Simulation summary

AgCu2GaS4 (I-42m) by LDA → electronic DOS in a window of about ±0.2 eV centered on the Fermi energy 0.670 states/eV per atom
Cd2BeZnS3Se (Pm) by PBEsol → bulk modulus K 68 GPa
BaCa3S4 (P4/mmm), at 2 GPa by r2SCAN0 → calculated minimum vertical band gap 4.018 eV
gallium(II) sulfide (R3m), (0001) in-plane biaxial strain of -1.5% by rev-vdW-DF2 → strain energy per atom 4.651 meV per atom, average of the two in-plane principal stresses (tension taken as positive) -2.105 GPa
Co3PtN (Pm-3m), (001) in-plane biaxial strain of -2% by PBEsol+DMFT → largest long-lived d-shell local moment in the paramagnetic state 0.882 μ_B, instantaneous d-shell moment (maximum over sites) 1.639 μ_B, mass enhancement factor 2.305
SrPdH6 (R-3m), -2.25% axial strain in the [0001] direction by r²SCAN (remark: without LO-TO splitting) → highest Γ-point phonon frequency 2037 cm⁻¹
hexagonal boron nitride, applied [1-100]–[0001] shear of +1.5% by HSE06 → calculated energy gap 5.55 eV [expt.: unstrained BN (hexagonal, P63/mmc): band gap 6.4 eV (approximate)]
VNiC (P-62m) by r2SCAN+rVV10 → average volume per atom 8.9 A^3/atom
ScZrP2 (I4_1/amd) by PET-OMAD-S (machine-learned potential) → average volume per atom 17.9 A^3/atom
barium orthosilicate (Fddd) by r2SCAN+rVV10 → average volume per atom 17.2 A^3/atom [expt.: Ba2SiO4 (Pnma): volume 15.84 Å³/atom (diffraction)]
ReIn (P6/mmm), in the MnIn lattice by HISS → calculated energy gap 0.00 eV
B4P2AsSb (P-4m2), -4.5% axial strain in the [001] direction by TM → calculated minimum vertical band gap 0.432 eV
CsLi2Sb (Pmmn) by PET-OMat-S (machine-learned potential) → arithmetic mean of the Voigt and Reuss shear moduli 8.56 GPa, E_Hill 21.55 GPa, Poisson's ratio (Hill) 0.259, longitudinal wave speed cL in a polycrystal 2.760 km/s, S-wave velocity of the polycrystalline material 1.573 km/s, Debye temperature ΘD from the average sound velocity 163.5 K
In5GaAs2Sb4 (P3m1) by PET-OMat-S (machine-learned potential) → formation energy from the elements -0.12 eV atom⁻¹
YTa2Ni2 (I4/mmm) by PBEsol → average volume per atom 17.5 A^3/atom
Lu4PAsBiSb (P2/m), in the Sc4PAsBiSb lattice by rev-vdW-DF2 → electronic DOS in a window of about ±0.2 eV centered on the Fermi energy 0.182 states/eV per atom
FeNiCu2 (I-4m2) by r²SCAN → lowest Γ-point phonon frequency excluding acoustic modes (imaginary reported as negative) 182.2 cm⁻¹
Rb2ZnH4 (I4/mmm) by N12-SX → calculated energy gap 2.40 eV
HfTiN2S (I4mm), (001) in-plane biaxial strain of -0.5% by HSE06 → a-axis length 3.850 Å, lattice constant c 12.20 Å, calculated density 5.260 g cm⁻³, average distance from each atom to its closest neighbor 2.082 Å, shortest Ti–X distance (X in the first shell) 2.029 Å, longest center-to-vertex distance in the Ti coordination polyhedron 2.229 Å
vanadium ditelluride (P-6m2), biaxially strained by +2% in the (0001) plane, cell otherwise fixed by r2SCAN+rVV10 (remark: without LO-TO splitting) → highest Γ-point phonon frequency 286 cm⁻¹
FeB-type titanium monoboride by r²SCAN → Debye temperature ΘD from the average sound velocity 984.2 K [expt.: Debye temperature 662 K (calorimetric, traces of TiB2, low-temperature specific heat)]
CdZn2S2Se (Imm2) by r²SCAN → average volume per atom 22.4 A^3/atom
RbPBr6 (C2/m), (001) in-plane biaxial strain of +3% by PBEsol (remark: without LO-TO splitting) → highest Γ-point phonon frequency 345 cm⁻¹
gallium antimonide (P4_2/mnm) by HISS (remark: without LO-TO splitting) → highest Γ-point phonon frequency 246 cm⁻¹ [expt.: GaSb (zinc blende, F-43m): highest zone-centre phonon 225.6 cm⁻¹ (Raman scattering)]
tetragonal barium peroxide, +1.5% axial strain in the [001] direction by MACE-MPA-0 (machine-learned potential) → strain energy per atom 1.329 meV per atom, uniaxial stress (tension positive) 1.544 GPa
K2HOCl (P2_1/m), -1% axial strain in the [001] direction by PBEsol → lowest Γ-point phonon frequency excluding acoustic modes (imaginary reported as negative) 57.29 cm⁻¹, ε∞ (isotropic average) 2.433, directionally averaged long-wavelength refractive index 1.560
BaAu2SiSe2Te2 (C2) by LDA (remark: doubtful: it relaxed to a cell whose proportions differ from the given one's by over 8%) → formation energy from the elements -0.58 eV atom⁻¹
Y2Sc2GaN5 (Immm) by PBEsol → lowest Γ-point phonon frequency excluding acoustic modes (imaginary reported as negative) -191.2 cm⁻¹
Ca4Ga2Al (R-3m) by HSE06 (remark: without LO-TO splitting) → highest Γ-point phonon frequency 231 cm⁻¹
Ga2Al4N5P (P3m1), (11-20) in-plane biaxial strain of +2.25% by HSEsol+SOC → calculated energy gap 0.00 eV
TiAu5 (P-62m) by HSE06 → arithmetic mean of the Voigt and Reuss shear moduli 39.46 GPa, E_Hill 109.1 GPa, stiffness matrix element C11 233.0 GPa, stiffness matrix element C12 151.3 GPa, stiffness matrix element C13 103.8 GPa, stiffness matrix element C33 216.2 GPa
InAl3N4 (Amm2) by PBEsol → lowest Γ-point phonon frequency excluding acoustic modes (imaginary reported as negative) 129.7 cm⁻¹, mean phonon thermal conductivity κph at a temperature of 300 K 79.77 W/m·K, directionally averaged lattice thermal conductivity at 300 K without isotope scattering 80.25 W/m·K